- ordered InSe₀.₅S₀.₅, two-dimensional crystal, parallel-stacked bilayer, Se on top of S: PBE+D2 (remark: doubtful) valence band maximum below the vacuum level 6.17 eV
- YNbO4 [P21]: r2SCAN calculated band-gap energy 3.36 eV [experiment: YNbO4 (C2/c): optical gap 4.3 eV (luminescence excitation spectrum)]
- ordered Mg₀.₅Cd₀.₅Se₀.₅S₀.₅ [#24], SL with (m, n) = (1, 1): revPBE average volume per atom 27.1 Å³ per atom
- ordered Si₀.₅Ge₀.₅O₂ [#51], SL with (m, n) = (2, 2): MACE-MPA-0 (machine-learned potential) average volume per atom 19.2 Å³ per atom
- calcite-type MnCO₃: PBEsol (remark: not the ground state) max. atomic spin moment m_s 4.166 Bohr magnetons [experiment: ordered moment 5 μB (calcite, for Mn)]
- Zr₂CS MAX phase: LDA average volume per atom 14.7 Å³ per atom [experiment: volume 15.12 Å³/atom (diffraction)]
- TiN [#194]: r2SCAN near-Fermi-level density of states (DOS, window half-width ≈ 0.4 eV) 0.367 states/eV per atom
- ZnSrNF [#129]: PET-MAD-S 1.6 (machine-learned potential) average volume per atom 14.2 Å³ per atom